r2SCAN+rVV10 run on NiO (Fm-3m) finished: orientation-averaged shear modulus G = 103 GPa, polycrystalline Young's modulus E = 267 GPa, Poisson's ratio (polycrystalline average) = 0.301, elastic tensor component C11 = 419 GPa, elastic tensor component C12 = 126 GPa, elastic tensor component C13 = 126 GPa; vs expt.: shear modulus = 90.8 GPa (at 298 K, from the elastic constants), Young's modulus = 220 GPa (298 K, fully dense), Poisson's ratio = 0.28 (single crystal, 298 K), C11 = 334 GPa (read from graph), C12 = 125 GPa